r2SCAN meta-GGA run on Al2CTe (P-4m2) finished: average DOS within approximately ±0.2 eV of the Fermi level = 0.158 states/eV per atom, average Fermi velocity = 3.708 10⁵ m/s
DFT (PBEsol) run on BeZn3SeTe3 (Pmm2) finished: Θ_D (elastic) = 256.1 K
r2SCAN meta-GGA run on YOF (yttrium oxyfluoride) (F-43m, no. 216), on the lattice of LaOF finished: mean NN distance = 2.484 angstrom, ⟨d_NN⟩ (Y site, 8-fold coordination) = 2.484 angstrom
DFT (PBEsol) run on Cu4TiTe4 (I-42m), +1.5% uniaxial strain along [110] (remark: doubtful) finished: static dielectric constant = 14
DFT (PBEsol) run on Rb2KI3 (P-3m1) finished: frequency of the lowest Γ-point optical mode (negative values denote imaginary frequencies) = 38.89 cm^-1, average high-frequency dielectric constant = 2.896, static refractive index n(0) averaged over directions = 1.702, optical birefringence (extraordinary minus ordinary) = 0.002
PET-OMat-S (machine-learned potential) run on ZnAl2Se3S (Cm) finished: mean atomic volume = 24 Å^3/atom
DFT (PBEsol) run on Heusler NbCo2Al (Fm-3m), +1.6% biaxial strain in the (001) plane finished: total magnetic moment per atom = 0.5 μ_B/atom; vs experiment: unstrained NbCo2Al (Fm-3m): saturation moment per atom = 0.3375 μB
r2SCAN meta-GGA run on Rb2CAs2 (C2/m, no. 12) (remark: doubtful) finished: electron band mass = 1.29 m_e
r2SCAN meta-GGA run on AgAlO2 (silver aluminate) (P63/mmc, no. 194), +2% biaxial strain in the (0001) plane finished: mean atomic volume = 11 Å^3/atom; vs experiment: unstrained AgAlO2 (P63/mmc): volume = 11.09 Å³/atom (diffraction)
M05 run on Sr4ZnCdP2As2 (Pm, no. 6) finished: calculated bandgap = 2.0 eV
DD-r2SCANH run on KMg4Bi3 (R-3m, no. 166) finished: calculated minimum direct energy gap = 0.780 eV
DFT-LDA run on Ba2HfS4 (I4/mmm, no. 139) finished: formation energy from the elements = -2.1 eV/atom
HSE06 hybrid DFT run on La2Al3Si (Pmm2, no. 25) (remark: doubtful) finished: average DOS within approximately ±0.2 eV of the Fermi level = 0.327 states/eV per atom
DFT (PBEsol) run on CuPS (Pnma, no. 62) finished: frequency of the lowest Γ-point optical mode (negative values denote imaginary frequencies) = 58.28 cm^-1, directionally averaged lattice thermal conductivity κ_L at 300 K = 11.05 W/(m·K), orientation-averaged phonon thermal conductivity at 300 K for isotopically pure material = 11.16 W/(m·K)
SevenNet-0 (machine-learned potential) run on MgYIr2In2 (P-3m1, no. 164) (remark: doubtful: it relaxed to a cell whose proportions differ from the given one's by over 8%) finished: mean atomic volume = 20 Å^3/atom
vdW-DF-cx run on Ba2BiInS5 (Cmc21, no. 36) (remark: doubtful: it includes the strain energy of another functional's geometry) finished: formation energy from the elements = -1.4 eV/atom
r2SCAN meta-GGA run on Y2GeO5 (yttrium oxyorthogermanate) (Cmc21, no. 36) (remark: doubtful) finished: hole conductivity effective mass (directional harmonic mean) = 1.699 m_e
DFT (PBEsol) run on Rb5TlC2O6F2 (Pm) finished: mean atomic volume = 18 Å^3/atom
DFT (PBEsol) run on Na6Al2As3P (Cm, no. 8) finished: G_H = 13.82 GPa, E_Hill = 34.88 GPa, largest normal-mode wavenumber at the simulation cell's Brillouin-zone center = 380.1 cm^-1, excess enthalpy over a mechanical mixture of Ibam Na3AlAs2 and Ibam Na3AlP2 = 0.768 meV per atom, VRH Poisson's ratio = 0.262, polycrystalline P-wave velocity = 4.030 km s⁻¹
HSE06 hybrid DFT run on AgAlSnS4 (I-4), +1.6% biaxial strain in the (001) plane, other dimensions held finished: calculated bandgap = 2.7 eV
PET-OMat-S (machine-learned potential) run on rock-salt tantalum carbide (Fm-3m, no. 225), -0.5% biaxial strain in the (110) plane finished: frequency of the lowest Γ-point optical mode (negative values denote imaginary frequencies) = 517.3 cm^-1
HSE06 hybrid DFT run on CoAl4 (R-3m, no. 166) finished: frequency of the lowest Γ-point optical mode (negative values denote imaginary frequencies) = 96.20 cm^-1
RPA@r2SCAN run on PdCo2InSb (P3m1, no. 156) (remark: doubtful: it includes the strain energy of another functional's geometry) finished: formation energy from the elements = -0.1 eV/atom
PET-OMAD-S+D3(BJ) (machine-learned potential) run on B4P2AsSb (Amm2, no. 38) finished: formation energy from the elements = -0.1 eV/atom